With HISS, we obtain for a RbBeI3(001) slab in C2/m, #12 (12.0 Å film) a calculated Eg (direct) of 5.403 eV. With HSE06+D3, we obtain for a sheet of InGa2Te2Se in Cm (1 layer) a calculated Eg (direct) of 2.134 eV. With rev-vdW-DF2, we obtain for a Ca2Au2PSb(11-20) slab in P3m1, #156 (4.4 Å film) a calculated Eg (direct) of 0.646 eV. Calculations on Rb2HOCl in P2_1/m, #11 with sX-LDA yield a calculated Eg (direct) of 4.736 eV. With r2SCAN+rVV10, we obtain for Ba2CdBi2 in Cmc2_1, #36 a calculated Eg (direct) of 0.335 eV. Calculations on a (010) film of RbAg2Cl3 (about 8 Å thick (on the ordered crystal's own axes), with Au for the outermost Ag) with DFT-LDA yield a calculated Eg (direct) of 0.726 eV. With HSEsol, we obtain for an InGaAl3Sb5(010) slab in Imm2, #44 (8.8 Å film) a calculated Eg (direct) of 1.326 eV. With HISS, we obtain for BaZnTiSe4 in P4/nbm, #125 a calculated Eg (direct) of 3.428 eV and an orientationally averaged effective hole mass (harmonic average) of 0.704 m_0. Calculations on SrLaAgSTe2 in Cmcm, #63 with hybrid DFT (HSE06) yield a calculated Eg (direct) of 1.984 eV. Calculations on a Lu2O2Se(11-20) slab in P6_3/mmc, #194 (7.4 Å film) with hybrid DFT (HSE06) yield a calculated Eg (direct) of 3.165 eV. With LDA+U, we obtain for the (010) surface of BaV2O6 in P21/c (7.9 Å film) a calculated Eg (direct) of 2.611 eV. Calculations on the (10-10) surface of K4ZnSb2 in R-3m (8.6 Å film) with HISS+SOC yield a calculated Eg (direct) of 0.925 eV. With sX-LDA, we obtain for a MgCd2Te3(110) slab in Cmc2_1, #36 (9.0 Å film) a calculated Eg (direct) of 2.367 eV. Calculations on CsNaPH in P3m1 with DFT (PBEsol) yield a calculated Eg (direct) of 1.363 eV. Experimentally, bulk ZnAs2 (P21/c) has a band gap of 1.05 eV (a direct gap, at an unstated temperature, from exciton absorption spectra). With HISS, we obtain for the (100) surface of ZnAs2 in P43212 (8.0 Å film) a calculated Eg (direct) of 1.161 eV. Calculations on the (110) surface of SrMg2Bi2 in C2/m (9.0 Å film) with hybrid DFT (HSE06) yield a calculated Eg (direct) of 1.227 eV.